Simulation summary

r²SCAN+D3(BJ) gives SnS2 in P63/mmc (remark: doubtful: two programs disagree under rev-vdW-DF2) a c-axis lattice parameter of 12.33 Å. r²SCAN predicts that Y2C electride in R-3m (+1.5% biaxial strain in the (10-10) plane) has a c-axis lattice parameter of 18.64 Å, a ρ_calc of 4.436 g cm⁻³, an average nearest-neighbor distance ⟨dNN⟩ of 2.478 Å, a smallest first-neighbour distance of carbon of 2.478 Å, a longest C–neighbour distance in the first coordination sphere of 2.505 Å and a lattice strain perpendicular to the (10-10) planes of -0.698 %. Measurements on unstrained Y2C (R-3m) find a = 3.625, c = 17.964 Å (diffraction). r²SCAN predicts that AlB2-type NbB2 in P6/mmm (+3.6% biaxial strain in the (10-10) plane) has a c-axis lattice parameter of 3.438 Å, a ρ_calc of 6.510 g cm⁻³, an average nearest-neighbor distance ⟨dNN⟩ of 1.995 Å, a smallest first-neighbour distance of boron of 1.761 Å, a longest B–neighbour distance in the first coordination sphere of 1.833 Å and a lattice strain perpendicular to the (10-10) planes of -1.656 %. As measured, unstrained NbB2 (hexagonal, P6/mmm) has a density of 7000 kg/m³. As measured, unstrained NbB2 (ε, hexagonal, P6/mmm) has a = 3.089, c = 3.303 Å. r²SCAN gives hexagonal AlB2 in P6/mmm (-1% uniaxial strain along [1-100]) a c-axis lattice parameter of 3.266 Å, a ρ_calc of 3.208 g cm⁻³, an average nearest-neighbor distance ⟨dNN⟩ of 1.931 Å, a smallest first-neighbour distance of boron of 1.714 Å, a longest B–neighbour distance in the first coordination sphere of 1.726 Å and a mean transverse strain ε_trans of 0.069 %. Experimentally, unstrained AlB2 (C32, P6/mmm) has a = 3.005, c = 3.257 Å. Experimentally, unstrained AlB2 (hexagonal, P6/mmm) has a density of 3.17 g/cm³ (X-ray density). PBEsol gives tetragonal NbNi8 in I4/mmm (+1.5% biaxial strain in the (100) plane) a c-axis lattice parameter of 3.595 Å, a ρ_calc of 9.248 g cm⁻³, an average nearest-neighbor distance ⟨dNN⟩ of 2.442 Å, a smallest first-neighbour distance of niobium of 2.490 Å, a longest Nb–neighbour distance in the first coordination sphere of 2.553 Å and a lattice strain perpendicular to the (100) planes of -1.104 %. r²SCAN predicts that tetragonal ordered Hf0.2Zr0.8Zn in P4/mmm (-0.8% uniaxial strain along [100]) has a c-axis lattice parameter of 16.64 Å, a ρ_calc of 7.951 g cm⁻³, an average nearest-neighbor distance ⟨dNN⟩ of 2.862 Å, a smallest first-neighbour distance of zinc of 2.834 Å, a longest Zn–neighbour distance in the first coordination sphere of 3.372 Å and a mean transverse strain ε_trans of 0.315 %. HSE06+D3 gives triclinic C4H5N3O5 in P-1 (+1.5% biaxial strain in the (001) plane) (remark: doubtful: two programs disagree under rVV10) a c-axis lattice parameter of 8.133 Å. In experiments on C4H5N3O5 (P-1), a = 6.302, b = 6.923, c = 8.233 Å (single crystal, 170 K, single-crystal X-ray diffraction, on the paper's own axes). r²SCAN predicts that C14 TaCo2 (+1.5% uniaxial strain along [11-20]) has a c-axis lattice parameter of 7.678 Å, a ρ_calc of 13.31 g cm⁻³, an average nearest-neighbor distance ⟨dNN⟩ of 2.481 Å, a smallest first-neighbour distance of cobalt of 2.345 Å, a longest Co–neighbour distance in the first coordination sphere of 2.398 Å and a mean transverse strain ε_trans of -0.411 %. When unstrained TaCo2 (α, MgZn2 type, P63/mmc) is measured, a = 4.797, c = 7.827 Å (X-ray diffraction) and the density is 12.73 g/cm³ (X-ray density, X-ray diffraction).